Computed values

With WC, we obtain for CoRuSi2 [#4] (-3% equibiaxial strain in (001)) a calculated energy gap of 0.0 eV.
Calculations on FeGeSc [#189] with PW91 yield a magnetic moment per atom of 0.5 μB per atom.
Calculations on Co3FeNi4 [#10] with EAM (force field) (remark: without LO-TO splitting) yield a highest phonon wavenumber at q = 0 (without LO–TO splitting) of 318 cm-1.
With LDA, we obtain for ZrSnS4 [P-3m1] a hole eff. mass (directional harmonic avg.) of 0.718 m₀.
Calculations on GeSi [#156] with GFN1-xTB (tight binding) yield a cell volume per atom of 23 Å³ per atom.
With PBE, we obtain for InNPSc [#156] (+1.5% equibiaxial strain in (0001)) a frequency of the lowest Γ-point optical mode (negative values denote imaginary frequencies) of 95.33 cm-1.
With PBEsol, we obtain for potassium niobate (KNbO3) [#6] a cell volume per atom of 13 Å³ per atom. Experiment gives it a volume of 13.00 Å³/atom (diffraction).
Calculations on O8Si3Sn [#5] with SevenNet-0 (machine-learned potential) yield a cell volume per atom of 17 Å³ per atom.
Calculations on LaO2SeTi [#123] with PBEsol yield a calculated energy gap of 0.0 eV.
Calculations on α-tantalum with PBE yield a cell volume per atom of 18 Å³ per atom. Measurements on it find a volume of 18.06 Å³/atom (diffraction).
With r2SCAN, we obtain for HfMn3Fe3SiGe5 [P2] (-1.6% biaxial strain in the (100) plane) a magnetic moment per atom of 1.0 μB per atom.
Calculations on Na2CO3 [C2/m] (+3% biaxial strain in the (001) plane, other dimensions held) with mBJ (remark: doubtful) yield an electron effective mass m* of 4.18 m₀.